Measurements on C10H16N4O4 (P21/c) find a volume of 9.47 Å³/atom (100 K, diffraction). When monoclinic C10H16N4O4 (space group P21/c) is calculated with PET-OMat-S+D3(BJ) (machine-learned potential), the volume is 9.2 Å³ per atom. As measured, CoFe (CuZn type, Pm-3m) has an ordered moment of 3 μB (for Fe, ordered state). We ran PBEsol+SOC on trigonal CoFe (space group P-3m1) (remark: not the ground state) and found that its density of states within about 0.2 eV of the Fermi level is 1.160 states/eV per atom, its largest spin moment on one atom is 2.453 μB and its largest orbital moment on one atom, in size is 0.078 μB.